Calculated properties

MoN₂Ti (space group P6̄) | PET-OMat-S (machine-learned potential) | elastic constant C44 142.0 GPa | Poisson's ratio (Hill average) 0.293 | longitudinal speed of sound in a polycrystal 8.321 km/s | transverse speed of sound in a polycrystal 4.504 km/s | elastic Debye temperature 681.2 K
Ga₂LaLuO₆ (space group P4/mmm) | SevenNet-0 (machine-learned potential) | elastic constant C44 19.90 GPa | Poisson's ratio (Hill average) 0.384 | longitudinal speed of sound in a polycrystal 5.570 km/s | transverse speed of sound in a polycrystal 2.421 km/s | elastic Debye temperature 360.7 K
B2PN (space group P-4m2) | PET-OMAD-S (machine-learned potential) | elastic constant C44 229.2 GPa | Poisson's ratio (Hill average) 0.171 | Vickers hardness (empirical estimate) 28.47 GPa | longitudinal speed of sound in a polycrystal 12.19 km/s | transverse speed of sound in a polycrystal 7.682 km/s | elastic Debye temperature 1226 K
Ga2PAs (space group P-4m2), on the lattice of Al2PAs | GFN1-xTB (tight binding) | elastic constant C44 48.29 GPa | Poisson's ratio (Hill average) 0.322 | longitudinal speed of sound in a polycrystal 5.463 km/s | transverse speed of sound in a polycrystal 2.797 km/s | elastic Debye temperature 335.5 K
BSb (space group P6̄m2) | rev-vdW-DF2 | elastic constant C44 5.67 GPa
Zn3S2Te (space group P3m1) | Stillinger-Weber (force field) | elastic constant C44 27.19 GPa | Poisson's ratio (Hill average) 0.344 | longitudinal speed of sound in a polycrystal 5.746 km/s | transverse speed of sound in a polycrystal 2.805 km/s | elastic Debye temperature 330.5 K
F₄LiSc (space group R3̄m) | SevenNet-0 (machine-learned potential) | elastic constant C44 34.74 GPa | Poisson's ratio (Hill average) 0.312 | longitudinal speed of sound in a polycrystal 5.473 km/s | transverse speed of sound in a polycrystal 2.860 km/s | elastic Debye temperature 422.5 K
FeGeV (space group P6̄2m) | PET-OMat-S (machine-learned potential) | elastic constant C44 109.9 GPa
YTaO4 (space group I41md) | SevenNet-0 (machine-learned potential) | elastic constant C44 67.55 GPa | Poisson's ratio (Hill average) 0.340 | longitudinal speed of sound in a polycrystal 6.086 km/s | transverse speed of sound in a polycrystal 3.000 km/s | elastic Debye temperature 420.4 K
Mo (space group Im-3m) | LAK | elastic constant C44 94.68 GPa | Drude plasma energy (mean over directions) 8.106 eV | resistivity times mean free path, ρλ (mean over directions) 6.878 10⁻¹⁶ Ω m² | Poisson's ratio (Hill average) 0.296 | longitudinal speed of sound in a polycrystal 6.391 km/s | transverse speed of sound in a polycrystal 3.442 km/s [experiment: C44 109 GPa (body-centered cubic, quoted earlier experiment), plasma energy 7.5 eV, Poisson's ratio 0.32 (isotropic), longitudinal speed of sound 6.3 km/s, transverse speed of sound 3.35 km/s (polycrystal, 295 K); Mo (Im-3m): product of resistivity and mean free path 7.7 10⁻¹⁶ Ω m² (film, 295 K, by Fuchs' model, Fuchs-Sondheimer fit of resistivity against thickness)]
GeN₂Zn (space group R3m) | PET-OMat-S (machine-learned potential) | elastic constant C44 69.34 GPa
Ag₆InPb (space group P4/mmm) | PET-OMAD-S (machine-learned potential) | elastic constant C44 24.22 GPa | Poisson's ratio (Hill average) 0.401 | longitudinal speed of sound in a polycrystal 3.196 km/s | transverse speed of sound in a polycrystal 1.302 km/s | elastic Debye temperature 165.8 K
Ag₂BiCa₄Pb (space group R3̄m) | PET-OMAD-S (machine-learned potential) | elastic constant C44 19.90 GPa
HfTaC2 (space group P4/mmm) | MACE-MPA-0 (machine-learned potential) | elastic constant C44 211.6 GPa | Poisson's ratio (Hill average) 0.216 | longitudinal speed of sound in a polycrystal 6.862 km/s | transverse speed of sound in a polycrystal 4.132 km/s | elastic Debye temperature 597.7 K
SiV (space group Fm3̄m) | r2SCAN | elastic constant C44 0.59 GPa | Poisson's ratio (Hill average) 0.414
Ge₃N₈Si₃ (space group R3) | PET-MAD-S 1.6 (machine-learned potential) | elastic constant C44 116.5 GPa | Poisson's ratio (Hill average) 0.269 | Vickers hardness (empirical estimate) 20.15 GPa | longitudinal speed of sound in a polycrystal 9.428 km/s | transverse speed of sound in a polycrystal 5.304 km/s | elastic Debye temperature 806.0 K
Cd₂SSe (space group P3m1) | Stillinger-Weber (force field) | elastic constant C44 33.44 GPa | Poisson's ratio (Hill average) 0.240 | longitudinal speed of sound in a polycrystal 4.448 km/s | transverse speed of sound in a polycrystal 2.602 km/s | elastic Debye temperature 289.1 K
MoN₅Ti₄ (space group P6̄m2) | PET-OMat-S (machine-learned potential) | elastic constant C44 152.4 GPa
C₂MoTa (space group P4/mmm) | MACE-MPA-0 (machine-learned potential) | elastic constant C44 147.8 GPa
Co₃V₁₃ (space group P4/mmm) | MACE-MPA-0 (machine-learned potential) | elastic constant C44 60.86 GPa | Poisson's ratio (Hill average) 0.360 | longitudinal speed of sound in a polycrystal 6.503 km/s | transverse speed of sound in a polycrystal 3.041 km/s | elastic Debye temperature 436.0 K
MoNiSi₂V₂ (space group R3m) | PET-OMat-S (machine-learned potential) | elastic constant C44 27.16 GPa | Poisson's ratio (Hill average) 0.400 | longitudinal speed of sound in a polycrystal 5.781 km/s | transverse speed of sound in a polycrystal 2.356 km/s | elastic Debye temperature 328.9 K
AsBaClSr (space group P4/mmm) | BLYP (remark: doubtful) | elastic constant C44 13.65 GPa | Poisson's ratio (Hill average) 0.235 | longitudinal speed of sound in a polycrystal 3.762 km/s | transverse speed of sound in a polycrystal 2.215 km/s | elastic Debye temperature 222.7 K
Fe₂MnNi₃ (space group P4/mmm) | PET-OMat-S (machine-learned potential) | elastic constant C44 117.5 GPa
hexagonal WO3 (space group P6/mmm) | LDA | elastic constant C44 58.87 GPa | Poisson's ratio (Hill average) 0.248 | longitudinal speed of sound in a polycrystal 7.389 km/s | transverse speed of sound in a polycrystal 4.276 km/s | elastic Debye temperature 574.2 K [experiment: WO3 (phase not stated): Debye temperature 380 K (1 to 55 K, calorimetric, heat capacity)]